First-principles data

GaScO3 (#148) by DFT (PBE) → volume 11.0 Å³ per atom
ScPb2TaO6 (Amm2), -0.5% uniaxial strain along [001] by MACE-MPA-0 (machine-learned potential) → volume 14.2 Å³ per atom
TiNbAlC (#187), -0.8% (0001) biaxial strain by DFT (r2SCAN) → volume 14.0 Å³ per atom
rhombohedral BiFeO3 (#161) by DFT (PBEsol) → volume 12.1 Å³ per atom [measured: volume = 12.46 Å³/atom (298 K, diffraction)]
Co2NiCu2 (#44) by DFT (PBEsol) → volume 10.8 Å³ per atom
FeLa2BiO6 (#148), uniaxial strain ε = -1.6% along [1-100] by DFT (r2SCAN) → volume 14.4 Å³ per atom
YAlO3 (R-3c) by DFT (PBE) → volume 10.4 Å³ per atom [measured: YAlO3 (P63/mmc): volume = 12.34 Å³/atom (diffraction)]
Ba2PtAuAs2 (#187), -1.5% (11-20) biaxial strain by DFT (PBE) → volume 26.8 Å³ per atom